Crystal & Space group & Case & Functional & Cell volume per atom [Å³ per atom] & experimental value \\
\hline
hcp Hf & P63/mmc & - & DFT-PBEsol & 21.6 & volume = 22.35 Å³/atom (diffraction) \\
MgZn$_{3}$O$_{4}$ & Amm2, orthorhombic & uniaxial [010] strain of -1% & rigid-ion Morse (force field) & 12.2 & - \\
WMoN$_{2}$ & P6$_{3}$/mmc, hexagonal & - & DFT-PBE & 10.2 & - \\
WHf$_{3}$S$_{4}$Te$_{4}$ & P3m1, trigonal & - & rVV10 & 25.0 & - \\